DFT results

We ran r²SCAN+rVV10 on Y₂SrSe₄ (Pnma) and found that its cell volume per atom is 27.6 A^3/atom.

We ran r²SCAN on GaFe₁₀B₃ (Fm3̄m) and found that its cell volume per atom is 10.7 A^3/atom.

When Pb3(AsO4)2 (P21/c) is calculated with HSE06, the cell volume per atom is 15.9 A^3/atom. Experimentally, it has a volume of 15.04 Å³/atom (diffraction).

We ran r²SCAN on MoBa₃N₃ (P6₃/m) and found that its cell volume per atom is 24.6 A^3/atom.

When Ni₅Ca (P6/mmm) is calculated with r²SCAN+rVV10, the cell volume per atom is 13.2 A^3/atom.

When Ga₂Mg (P6/mmm) is calculated with r²SCAN, the cell volume per atom is 18.1 A^3/atom. Experimentally, Ga2Mg (P63/mmc) has a volume of 19.01 Å³/atom (diffraction).

When ScAuO₂ (R3̄m) is calculated with r²SCAN, the cell volume per atom is 13.8 A^3/atom.

We ran rev-vdW-DF2 on Bi₂Pb₂Se₅ (P3̄m1) and found that its cell volume per atom is 29.1 A^3/atom.

We ran r²SCAN on Cs2GeTe3O12 (R-3m) and found that its cell volume per atom is 14.2 A^3/atom.

We ran optB86b-vdW on Na2TlCl3 (P-3m1) and found that its cell volume per atom is 25.3 A^3/atom.

When Ag₃MgLi (P2₁/m) is calculated with r²SCAN, the cell volume per atom is 17.0 A^3/atom.

When AlNd₃S₆ (Cmc2₁) is calculated with HSE06+D3, the cell volume per atom is 23.8 A^3/atom.